Simulation summary

PET-OMat-S (machine-learned potential) predicts that Al5InP3As3 (Cm) has an average volume per atom of 23 Å³ per atom.

Experimentally, MgO (Fm-3m) has a volume of 9.35 Å³/atom (300 K, diffraction). GGA-PBEsol predicts that B4 MgO has an average volume per atom of 12 Å³ per atom.

PET-OMat-S (machine-learned potential) gives ordered Sn0.5Si0.25Ge0.25S2 (C2, monoclinic) an average volume per atom of 27 Å³ per atom.

MACE-MPA-0 (machine-learned potential) predicts that Ti2MoAl (Fm-3m) has an average volume per atom of 16 Å³ per atom.

PET-OMat-S (machine-learned potential) predicts that ordered Ge0.5SiSn0.5C (P3m1, trigonal) has an average volume per atom of 16 Å³ per atom.

As measured, LaOI (P4/nmm) has a volume of 26.12 Å³/atom (diffraction). r2SCAN+D3(BJ) predicts that LaOI (P4/nmm, tetragonal) has an average volume per atom of 26 Å³ per atom.

rigid-ion Morse (force field) predicts that Mg4Zn3O7 (C2/m) has an average volume per atom of 9 Å³ per atom.

PET-OMAD-S (machine-learned potential) gives ordered Cd0.125Hg0.625Zn0.25S0.5Se0.5 (Amm2, orthorhombic) an average volume per atom of 25 Å³ per atom.

In the lab, Ge2N2O (Cmc21) shows a volume of 13.68 Å³/atom (diffraction). MACE-MPA-0 (machine-learned potential) gives Ge2N2O (Cmc2_1, orthorhombic) an average volume per atom of 14 Å³ per atom.

PET-OMat-S (machine-learned potential) predicts that monoclinic CoGe has an average volume per atom of 13 Å³ per atom.

r²SCAN predicts that VNbO4 (F222, orthorhombic) has an average volume per atom of 12 Å³ per atom.

SevenNet-l3i5 (machine-learned potential) gives Sr5CdO6 (Pmmm) an average volume per atom of 17 Å³ per atom.